r2SCAN+rVV10 run on Rb₄HfSiS₆ (space group Cm, No. 8), no spin finished: computed band-gap energy = 2.98 eV
HSE06 run on antiferrodistortive SrTiO₃ finished: computed band-gap energy = 3.41 eV [lab value: band gap = 3.26 eV (perovskite, single crystal, 3 K, optical absorption)]
r2SCAN+U run on BeAl₂VO₆ (space group Pnma, No. 62) finished: computed band-gap energy = 1.20 eV
PBE run on CoHf(BO3)2 (space group R-3) finished: computed band-gap energy = 0.76 eV
r2SCANh run on NaAuO₂ (space group C2/m, No. 12) finished: computed band-gap energy = 2.61 eV
r2SCAN run on Ca₂Ni₁₇ (space group R3̄m, No. 166) finished: computed band-gap energy = 0.00 eV
HSE06 run on IrAsP (space group P2₁/c, No. 14) finished: computed band-gap energy = 1.33 eV
HSE06 run on Tl₂AgCuTe₂ (space group P4/nmm, No. 129) finished: computed band-gap energy = 0.49 eV
HSE06 run on Pa₈Ni₆In (space group R3̄, No. 148) finished: computed band-gap energy = 0.00 eV
r2SCAN run on AgNiF₃ (space group R3̄, No. 148) finished: computed band-gap energy = 1.77 eV
an optimally tuned hybrid with spin-orbit coupling run on OsSi3P3H (space group Cmc21) finished: computed band-gap energy = 1.95 eV
HSE06 run on LiLu₂NbO₆ (space group P2₁/c, No. 14) finished: computed band-gap energy = 5.25 eV